Simulation summary

| formula | space group | case | method | remark | result | measured |
|---|---|---|---|---|---|---|
| IrIn2O6 (0 0 1) | P42/mnm, no. 136 | 14.7 Å thin film | MACE-MPA-0 (machine-learned potential) | - | specific surface energy 1.2 J/m² | - |
| Y2CoZn (1 1 0) | Fm-3m, no. 225 | 4.8 Å thin film | LDA | - | electronic DOS in a window of about ±0.2 eV centered on the Fermi energy 1.024 states/eV per atom | - |
| Hf3NbV8 | Cm, no. 8 | neutral H in an interstitial position, 36 atoms per supercell | HSE06 | doubtful: the cells may differ in a second way, such as a distortion that only some of them made, so their differences needn't come from the stated change | electronic DOS in a window of about ±0.4 eV centered on the Fermi energy 1.148 states/eV per atom | - |
| VPtSe4 | C2/m, no. 12 | freestanding sheet, 2-layer-thick film | HSE06+D3(BJ) | - | maximum local spin moment 1.315 Bohr magnetons | - |
| t-LaNbO4 | - | Nb-site Al, site fraction 1/8 | HSE06 | doubtful: the run may have ended in a false, metastable or unconverged electronic or spin state | substitutional energy 6.3 eV | - |
| ordered W0.5Mo0.5S2 | - | neutral missing Mo atom in a sheet, 24 atoms per supercell | HSE06 | - | IP 6.2 eV | - |
| ordered Ta0.25Nb0.75As0.5P0.5 | C2, no. 5 | neutral missing As atom (site 2 of 2), pure-element reservoirs, 32-atom supercell | mBEEF | doubtful: it includes the strain energy of another functional's geometry | ΔE_f 4.1 eV | - |
| MgHgZnCdS4 | Pm | - | MACE-MPA-0 (machine-learned potential) | - | Hill-averaged shear modulus G_H 18.46 GPa; E_VRH 49.77 GPa; Γ-point frequency of the computational cell's topmost phonon branch 329.1 cm-1; enthalpy of mixing ΔH_mix from the R3m end members MgHgZn2S4 and MgHgCd2S4 -1.516 meV per atom; ν_VRH 0.348; longitudinal acoustic velocity (polycrystalline average) 4.160 km/s | - |
| Ni3PdPt4Bi8 | P-3m1, no. 164 | - | PET-OMat-S (machine-learned potential) | - | mean atomic volume 22 Å³/atom | - |
| KAuC2 | P42/mmc, no. 131 | - | rMS-RPBEl | doubtful | hole effective mass (harmonic mean over directions) 0.720 m₀ | - |
| Rb2LiCoCl6 | P-3m1, no. 164 | neutral H in an interstitial position, 30 atoms per supercell | B1WC | - | net spin magnetization integrated over the cell 9 Bohr magnetons; maximum local spin moment 2.906 Bohr magnetons | - |
| Zr2ZnGa3 | R-3m, no. 166 | Zr-site Ti, site fraction 1/8 | PBEsol | - | electronic DOS in a window of about ±0.4 eV centered on the Fermi energy 0.480 states/eV per atom | - |
| TiCu2Al | Fm-3m | - | r²SCAN | - | cell parameter a 5.980 angstrom | a = 6.024 Å (diffraction) |
| MnGa2O4 (1 1 0) | C2/m, no. 12 | 8.6 Å thin film | LDA | not the ground state | total magnetic moment per atom 0.7 μB per atom | - |
| Rb2MnSe2 | Ibam, no. 72 | Rb-site K, site fraction 1/12 | HSE06 | not the ground state | substitutional energy 0.0 eV | - |
| Al3B2P4As (0 1 0) | Cm, no. 8 | 7.1 Å thin film | PBEsol | - | specific surface energy 0.9 J/m² | - |
| ordered Mg0.5Cd0.5Se0.5Te0.5 | R3m, no. 160 | - | PET-MAD-S 1.6 (machine-learned potential) | - | Hill-averaged shear modulus G_H 15.36 GPa; E_VRH 41.09 GPa; ν_VRH 0.338; longitudinal acoustic velocity (polycrystalline average) 3.680 km/s; S-wave velocity of the polycrystalline material 1.821 km/s; Debye temperature Θ_D from the average sound velocity 194.2 K | - |
| Ga4Se3Te3 | Cm | (010) surface, 8.1 Å film | r²SCAN | - | calculated VBM–CBM gap 1.8 eV | - |
| MgZn2SSe2 | Imm2 | (010) surface, 10.0 Å film | PET-OMat-S+D3(BJ) (machine-learned potential) | - | specific surface energy 0.6 J/m² | - |
| CoMoP2 | P63/mmc, no. 194 | - | PET-OMat-S (machine-learned potential) | - | enthalpy of formation -0.6 eV/atom | - |
| TiV5S6 | P-31m, no. 162 | - | PET-OMat-S (machine-learned potential) | - | K_0 153 GPa | - |
| Y3Pt2Ni (1 0 1) | P4/mmm, no. 123 | 13.0 Å thin film | optB86b-vdW | - | electronic DOS in a window of about ±0.2 eV centered on the Fermi energy 0.710 states/eV per atom | - |
| Hf2V2C3 | C2/m, no. 12 | Hf-site Zr, site fraction 1/10 | r²SCAN | - | substitutional energy 0.1 eV | - |
| monoclinic Na3ScF6 (0 0 1) | - | 12.2 Å thin film | HISS | - | IP 10.0 eV | - |
| AuAg5Zn6 | Cmmm | (010) surface, 19.7 Å film | HSE06 | doubtful: it includes the strain energy of another functional's geometry | specific surface energy 0.9 J/m² | - |
| ordered Cs0.5Rb0.5TlI2 | P2/m, no. 10 | neutral missing Rb atom, pure-element reservoirs, 32-atom supercell | r²SCAN | - | ΔE_f 4.2 eV | - |
| ordered Mg0.125Cd0.25Zn0.625O | Pm, no. 6 | neutral missing Cd atom (site 1 of 2), 32 atoms per supercell | AM05 | - | net spin magnetization integrated over the cell 1.936 Bohr magnetons; maximum local spin moment 0.465 Bohr magnetons | - |
| CsCuF3 (1 0 0) | I4/mcm, no. 140 | 9.7 Å thin film | r2SCAN+SOC | - | work function Φ 5.8 eV | - |
| V2CGe (11-20) | R3m, no. 160 | 5.9 Å thin film | PBEsol | - | work function Φ 4.0 eV | - |
| FeCoPt2 | I4/mmm, no. 139 | neutral B in an interstitial position, pure-element reservoirs, 32-atom supercell | PET-OMat-S (machine-learned potential) | - | ΔE_f 0.4 eV | - |
| InGa2N2As (11-20) | P3m1, no. 156 | 7.1 Å thin film | SevenNet-l3i5 (machine-learned potential) | - | specific surface energy 0.5 J/m² | - |
| YScPd2 | P4/mmm | (110) surface, 9.5 Å film | HSE06 | doubtful | electronic DOS in a window of about ±0.2 eV centered on the Fermi energy 0.452 states/eV per atom | - |